DFT results

compound & symmetry & system & method & remark & result & expt. \\
\hline
6H-zinc(II) sulfide & - & initial symmetry P63mc, configuration 1 & MACE-MPA-0 (machine-learned potential) & - & compression modulus 70 GPa & ZnS (cubic, F-43m): bulk modulus 76.5 GPa (single crystal, 293 K, from single-crystal elastic constants) \\
Bi2Te2Se & R-3m & -3% biaxial strain in the (0001) plane & SevenNet-0+D3(BJ) (machine-learned potential) & without LO-TO splitting & highest phonon wavenumber at q = 0 (without LO–TO splitting) 151 cm⁻¹ & unstrained Bi2Te2Se (R-3m): highest zone-centre phonon 157.7 cm⁻¹ (8 K, Raman scattering) \\
CsAgMgSe2 & P-4m2 & - & HSE06@PBE & - & theoretical E_g (direct) 1.430 eV & - \\
GaInO3 & R3m & - & DFT (PBEsol) & doubtful & relative permittivity ε_r (electronic contribution, averaged over directions) 5.839; n_avg (long-wavelength limit, mean over directions) 2.416 & - \\
AlYO3 & P3m1 & pressurized to 4.5 GPa & DFT (r2SCAN) & - & average volume per atom 11.6 Å3/atom & AlYO3 (P63/mmc) at ambient pressure: volume 12.34 Å³/atom (diffraction) \\
SnGe4Se5 & Cm & -1% biaxial strain in the (001) plane & DFT (PBEsol) & - & average volume per atom 22.6 Å3/atom & - \\
NaSb & P63/mmc & - & PET-OMat-S (machine-learned potential) & - & ΔE (vs. P21/c phase) 630.1 meV atom⁻¹ & - \\
ErZn & Pm-3m & using the LaZn cell parameters & DFT (PBEsol) & - & magnetic moment 1.21 μB/atom & - \\
SnGeSeTe & Pmn21 & - & DFT (LDA) & doubtful: it includes the strain energy of another functional's geometry & E_form -0.21 eV atom⁻¹ & - \\
ordered Ge0.75Si0.25 & P-4m2 & - & PET-OMat-S (machine-learned potential) & - & average volume per atom 22.9 Å3/atom & - \\
AuAgSn2 & Pmma & using the AuCuSn2 cell parameters & DFT (PBEsol) & - & ⟨d_NN⟩ 2.722 Å; average of the 8 shortest interatomic distances from the Ag site 2.745 Å & - \\
Ag3LiS2 & Ibam & - & PBE0@PBE & - & theoretical E_g (direct) 3.076 eV & - \\
rock-salt calcium monosulfide & - & ε_biax = +0.75% in the (001) plane & DFT (r2SCAN) & doubtful & electron effective mass 0.43 m_0 & - \\
SrAl4 & I4/mmm & - & DFT (LDA) & - & lowest zone-centre optic mode frequency (negative when imaginary) 60.34 cm⁻¹ & - \\
ordered GaP0.875Sb0.125 & Cm & - & DFT (PBE) & doubtful: the gap is so narrow that the bands may be inverted & electron effective mass 0.14 m_0 & - \\
MnPtPdNi & Pmmm & applied [001]–[100] shear of +3.6% & DFT (PBEsol) & - & theoretical electronic band gap 0.00 eV & - \\
SrPt5 & P6/mmm & - & MACE-MPA-0 (machine-learned potential) & - & average volume per atom 19.2 Å3/atom & volume 18.35 Å³/atom (diffraction) \\
NbSeTe & P-3m1 & - & DFT (LDA) & - & E_form -0.65 eV atom⁻¹ & - \\
silver tungsten oxide & Fd-3m & - & HSE06@PBE & - & theoretical electronic band gap 3.23 eV & band gap 3.21 eV (powder, diffuse reflectance) \\
HfTi3O8 & Cmmm & - & SevenNet-l3i5 (machine-learned potential) & - & average volume per atom 11.2 Å3/atom & - \\
ordered In0.5Ga0.5N & R3m & [0001] axis strained uniaxially by -1% & PET-OMat-S (machine-learned potential) & - & average volume per atom 13.8 Å3/atom & - \\
AuCdGe8 & Cmmm & - & DFT (PBE) & - & E_form 0.18 eV atom⁻¹ & - \\
InGaSe2 & - & sheet & HSE06@PBE & doubtful & electron affinity 3.84 eV & - \\
BaO6BrCl & Cc & ε_biax = +1.6% in the (010) plane & MACE-MPA-0+D3(BJ) (machine-learned potential) & - & strain-induced change in total energy 1.449 meV atom⁻¹; mean in-plane stress σ_∥ (positive = tensile) 0.805 GPa & - \\